{"compound": "Na₃Li₄Cu₂Cl₁₁", "space_group": "P1̄", "system": "compare: mixture", "method": "LDA against the same mixture", "formation energy with respect to competing phases (LDA) [meV atom⁻¹]": 49}
{"compound": "Ca₂Pd₆Al₁₁", "space_group": "R3̄m", "method": "DFT (r2SCAN)", "density [g/cm³]": 5.30, "cohesive energy per atom [eV/atom]": 4.28, "N(E_F) [per eV per atom]": 0.33}
{"compound": "Bi₂Nb₃Te₅", "space_group": "I4̄3m", "method": "hybrid DFT (HSE06)", "calculated VBM–CBM gap [eV]": 0.93}
{"compound": "Na₂CuFeO₄", "space_group": "I4̄", "method": "r²SCAN+U", "formation energy [eV/atom]": -1.40}
{"compound": "NaGd(CO3)2", "space_group": "Pmc21", "method": "DFT (r2SCAN)", "formation energy [eV/atom]": -2.26}
{"compound": "CaBe(BH₄)₄", "space_group": "P4̄", "method": "r²SCAN+rVV10", "magnetic moment per atom [Bohr magnetons per atom]": 0.00}
{"compound": "LuNi₄As₂", "space_group": "P4₂/mnm", "method": "DFT (r2SCAN)", "density [g/cm³]": 9.81, "cohesive energy per atom [eV/atom]": 4.72, "N(E_F) [per eV per atom]": 0.64}
{"compound": "Tm₃ScS₆", "space_group": "R3", "method": "DFT (r2SCAN)", "cell volume per atom [Å^3/atom]": 24.4}
{"compound": "CeSi5", "space_group": "Immm", "method": "DFT (PBE)", "density [g/cm³]": 4.42, "energy above the convex hull of competing phases [meV atom⁻¹]": 81, "cohesive energy per atom [eV/atom]": 4.77, "N(E_F) [per eV per atom]": 0.63}
{"compound": "MnCoRuSb", "space_group": "F4̄3m", "method": "DFT (r2SCAN)", "magnetic moment per atom [Bohr magnetons per atom]": 1.25}
{"compound": "AgHgAsS₃", "space_group": "Cc", "method": "DFT (r2SCAN)", "magnetic moment per atom [Bohr magnetons per atom]": 0.00}
{"compound": "M'-TbTaO₄", "method": "DFT (PBE)", "bulk elastic modulus [GPa]": 143}
{"compound": "NbON", "space_group": "P3m1", "measured": "NbON (P21/c): volume 10.65 Å³/atom (diffraction)", "method": "r²SCAN+rVV10", "cell volume per atom [Å^3/atom]": 13.0}
{"compound": "Fe2CrCl6", "space_group": "Pnnm", "method": "r²SCAN+U", "formation energy [eV/atom]": -1.22}
{"compound": "double perovskite LiLa₂TaO₆", "method": "DFT (r2SCAN)", "magnetic moment per atom [Bohr magnetons per atom]": 0.00}
{"compound": "Ba₃Co₂FeO₈", "space_group": "P2₁/m", "method": "r²SCAN+U", "calculated VBM–CBM gap [eV]": 0.32}
{"compound": "Ba₂CoRuO₆", "space_group": "C2/m", "method": "r²SCAN+U", "largest site-resolved magnetic moment [μ_B]": 2.87, "magnetic polarization J [T]": 0.00, "magnetic energy difference ΔE = E_other − E_FM (lowest-energy other order) [meV per magnetic atom]": -87}
{"compound": "NaCuMnSe₂", "space_group": "P4/nmm", "method": "DFT (r2SCAN)", "formation energy [eV/atom]": -0.77}
{"compound": "WAlGe", "space_group": "I4mm", "method": "DFT (PBE)", "formation energy [eV/atom]": -0.03}
{"compound": "Ba₂SrV₂O₈", "space_group": "R3m", "method": "hybrid DFT (HSE06)", "calculated minimum vertical gap between the valence and conduction bands [eV]": 5.52}
{"compound": "InI", "space_group": "Cmcm", "measured": "volume 37.20 Å³/atom (diffraction)", "method": "DFT (r2SCAN)", "cell volume per atom [Å^3/atom]": 37.8}
{"compound": "Sr₂MnVO₆", "space_group": "Fm3̄m", "method": "PBE+U", "calculated VBM–CBM gap [eV]": 0.00}
{"compound": "Hf₃NiN", "space_group": "Cmcm", "method": "r²SCAN+rVV10", "calculated VBM–CBM gap [eV]": 0.00}
{"compound": "TiMo₂C₃", "space_group": "P3̄m1", "method": "DFT (r2SCAN)", "bulk elastic modulus [GPa]": 318}
{"compound": "L21 Ni₂TaGa", "method": "DFT (r2SCAN)", "shear modulus G [GPa]": 50, "elastic modulus [GPa]": 140}
{"compound": "SrTc₂As₂", "space_group": "I4/mmm", "method": "r²SCAN+rVV10", "cell volume per atom [Å^3/atom]": 20.3}
{"compound": "LiAgFe2O4", "space_group": "P-3m1", "method": "r²SCAN+U", "largest site-resolved magnetic moment [μ_B]": 4.00, "magnetic polarization J [T]": 0.00, "magnetic energy difference ΔE = E_other − E_FM (lowest-energy other order) [meV per magnetic atom]": -4}
{"compound": "LiMnF₃", "space_group": "R32", "method": "DFT (r2SCAN)", "formation energy [eV/atom]": -2.96}
{"compound": "Ni₃AuSb₈", "space_group": "R3̄", "method": "DFT (r2SCAN)", "density [g/cm³]": 8.63, "energy above the convex hull of competing phases [meV atom⁻¹]": 19, "cohesive energy per atom [eV/atom]": 3.29, "N(E_F) [per eV per atom]": 0.32}
{"compound": "CuAs2Cl", "space_group": "C2/m", "method": "DFT (r2SCAN)", "magnetic moment per atom [Bohr magnetons per atom]": 0.00}
{"compound": "Na₂NiP", "space_group": "P4/nmm", "method": "DFT (r2SCAN)", "shear modulus G [GPa]": 15, "elastic modulus [GPa]": 35}
{"compound": "LiSrVO₄", "space_group": "P31c", "method": "DFT (r2SCAN)", "density [g/cm³]": 3.65, "energy above the convex hull of competing phases [meV atom⁻¹]": 16, "cohesive energy per atom [eV/atom]": 5.66}